A neutral P-on-Ga antisite in AlGa<sub>2</sub>PAs<sub>2</sub> (space group Imm2, orthorhombic) (30-atom cell) was studied in HSE06@PBE, where its calculated widest gap near the Fermi level equals 0.844 eV and its calculated gap between filled and empty levels equals 0.555 eV. Al<sub>2</sub>TeSe (space group R3m, rhombohedral) was studied in HSE06@PBE, where its calculated widest gap near the Fermi level equals 1.368 eV and its calculated gap between filled and empty levels equals 1.368 eV. Within HSE06@PBE, the neutral S vacancy (site 3 of 4) in Ga<sub>3</sub>InS<sub>4</sub> (space group P3m1, trigonal) (32-atom cell) is found to have a calculated widest gap near the Fermi level of 0.875 eV and a calculated gap between filled and empty levels of 0.875 eV. Within HSE03, the neutral Se vacancy in GaCuSSe (space group Cc, monoclinic) (under +0.75% of biaxial strain in the (001) plane ({001} on the underlying tetragonal axes), 32-atom cell) is found to have a calculated widest gap near the Fermi level of 1.356 eV and a calculated gap between filled and empty levels of 1.356 eV. As measured, undoped GaCuSSe (I-42d) has a band gap of 2.08 eV (experimental value quoted from Samanta). hexagonal WO<sub>3</sub> (space group P6/mmm, hexagonal) was studied in PBE0, where its calculated widest gap near the Fermi level equals 2.458 eV and its calculated gap between filled and empty levels equals 2.458 eV. When WO3 (hexagonal, P6/mmm) is measured, the optical gap is 3.17 eV (nanostructure, hydrothermal nanosheet film grown with 20% ethanol, UV-Vis Tauc plot). Within HSE06@PBE, the neutral N vacancy (site 1 of 4) in alpha-Si<sub>3</sub>N<sub>4</sub> (28-atom cell) is found to have a calculated widest gap near the Fermi level of 1.912 eV, a calculated gap between filled and empty levels of 1.208 eV, a net spin moment of the cell of 1 μB and a largest spin moment on one atom of 0.208 μB. Measurements on undoped Si3N4 (P31c) find an optical gap of 5.6 eV (powder, diffuse reflectance edge). Cu replacing Zn in ZnMg<sub>3</sub>O<sub>4</sub> (space group P4/mmm, tetragonal) (1 in 4) was studied in PBEsol0 (remark: doubtful), where its calculated widest gap near the Fermi level equals 3.512 eV. Within PBE0, GaIn<sub>4</sub>As<sub>2</sub>Sb<sub>3</sub> (space group Cm, monoclinic) (remark: doubtful) is found to have a calculated widest gap near the Fermi level of 0.832 eV and a calculated gap between filled and empty levels of 0.832 eV. Within GFN1-xTB (tight binding), the neutral C vacancy (site 5 of 6) in SnSi<sub>5</sub>C<sub>6</sub> (space group Cm, monoclinic) (24-atom cell) is found to have a calculated widest gap near the Fermi level of 0.442 eV and a calculated gap between filled and empty levels of 0.442 eV. Within LDA, Se (space group P3121) is found to have a calculated widest gap near the Fermi level of 0.343 eV and a calculated gap between filled and empty levels of 0.343 eV. Measurements on Se (P3121) find a band gap of 1.86 eV. The neutral O vacancy (site 1 of 2) in wurtzite-derived beta-GaCuO<sub>2</sub> (32-atom cell) was studied in PBE+D3(BJ), where its calculated widest gap near the Fermi level equals 0.604 eV and its calculated gap between filled and empty levels equals 0.604 eV. When GaCuO2 (Pna21) is measured, the optical gap is 1.47 eV (at an unstated temperature, by diffuse reflectance, on a powder). The neutral C vacancy (site 2 of 3) in SiC<sub>7</sub> (space group P-42m, tetragonal) (under -1% of biaxial strain in the (001) plane, 32-atom cell) was studied in PBE0@PBE (remark: doubtful), where its calculated widest gap near the Fermi level equals 2.316 eV.